Calculated properties

Hf3ZrIr4As4 [P-43m] was studied in r2SCAN0, where its computed electronic band gap equals 1.36 eV. Within HISS, Nb3W2Al [P4/mmm, no. 123] is found to have a computed electronic band gap of 0.00 eV. Within HSE12s, ordered YSb0.2P0.8 [Immm, no. 71] is found to have a computed electronic band gap of 0.00 eV. CsRbLi2Zn2O4 [C222, no. 21] (+2% uniaxial strain along [001]) was studied in optB88-vdW+U, where its computed electronic band gap equals 2.69 eV. Within DFT-LDA, SrOBr [C2/m] is found to have a computed electronic band gap of 2.84 eV. Mg2ZnO3 [I4/mmm, no. 139] (+1.2% uniaxial strain along [110]) was studied in evGW0@PBEsol, where its computed electronic band gap equals 4.84 eV. Within PBE0, KGeO6I [P312, no. 149] is found to have a computed electronic band gap of 5.55 eV. Nb2AuB2 [Cmmm] was studied in r2SCAN+SOC, where its computed electronic band gap equals 0.00 eV. Ti2Pt2S6TeSe [Cm, no. 8] (on the lattice of Sn2Pt2S6TeSe) was studied in HSE06+D3(BJ), where its computed electronic band gap equals 0.45 eV. When unstrained Ga2O3 (C2/m) is measured, the band gap is 4.9 eV (direct). Within HSE, monoclinic gallium sesquioxide (+2% biaxial strain in the (001) plane) is found to have a computed electronic band gap of 3.88 eV. Within HSE, chalcopyrite CdSnSb2 (-1.2% biaxial strain in the (100) plane) is found to have a computed electronic band gap of 0.21 eV. HfTiNiSi3 [Amm2, no. 38] was studied in HSE, where its computed electronic band gap equals 0.00 eV. K3F2Cl [Immm] was studied in DSH, where its computed electronic band gap equals 9.59 eV. Within r2SCAN+rVV10, LaCo3Pd2 [Cmmm, no. 65] (-1% uniaxial strain along [010]) is found to have a computed electronic band gap of 0.00 eV. ordered Rb0.75K0.25I [Cmmm, no. 65] (-2% biaxial strain in the (001) plane) was studied in r2SCANh, where its computed electronic band gap equals 5.02 eV. Zr3Pd4As4 [I-42m, no. 121] was studied in GW (G0W0 from r2SCAN), where its computed electronic band gap equals 0.88 eV. TiNb2Mo3 [Cmm2, no. 35] (+3.6% biaxial strain in the (100) plane) was studied in HSE, where its computed electronic band gap equals 0.00 eV. Within rMGGAC, GaAl3As3Sb [P3m1, no. 156] (remark: doubtful: the run may have ended in a false, metastable or unconverged electronic or spin state) is found to have a computed electronic band gap of 1.51 eV. Within DD-r2SCANH, CaMgTl2BrCl5 [P1, no. 1] (at 3 GPa) is found to have a computed electronic band gap of 5.49 eV. Within HSE, AgInSn2 [P4/mmm, no. 123] is found to have a computed electronic band gap of 0.00 eV. Within PBEsol+DMFT, NiCo [Fddd, no. 70] is found to have a computed electronic band gap of 0.00 eV. Within GGA-PBEsol, Li4CuNBrCl [Imm2] (+1% biaxial strain in the (010) plane) is found to have a computed electronic band gap of 1.05 eV. Within HSE12s, Ta3C2P [P6_3/mmc, no. 194] (on the lattice of Zr3C2P) is found to have a computed electronic band gap of 0.00 eV. Na2HgSiSe4 [I-42m, no. 121] was studied in BLYP, where its computed electronic band gap equals 1.24 eV. Within DFT-LDA, BaTaO3 [P4/mmm, no. 123] is found to have a computed electronic band gap of 0.00 eV. CsCaAt3 [P63/mmc] was studied in HSE, where its computed electronic band gap equals 3.58 eV. In experiments on PtTe (R-3m), the band gap is 0 eV (a metal, no gap). PtTe [R3m, no. 160] was studied in DFT-LDA, where its computed electronic band gap equals 0.00 eV. Ag4SnSb [P4/mmm, no. 123] (+1.5% biaxial strain in the (110) plane, other dimensions held) was studied in AM05, where its computed electronic band gap equals 0.00 eV. Within HSE, Pb4MgS5 [R-3m, no. 166] (at 1 GPa) is found to have a computed electronic band gap of 0.70 eV. Experimentally, unstrained Sr2CuInO3S (P4/nmm) has a band gap of 2.29 eV (powder, diffuse reflectance). Within HSE, Sr2CuInO3S [P4/nmm, no. 129] (+1.6% biaxial strain in the (001) plane) is found to have a computed electronic band gap of 1.94 eV. ordered WS0.75Se1.25 [P3m1, no. 156] was studied in HISS, where its computed electronic band gap equals 1.01 eV. Within r²SCAN, YMoN3 [Ama2, no. 40] (+1.5% biaxial strain in the (010) plane) is found to have a computed electronic band gap of 1.26 eV.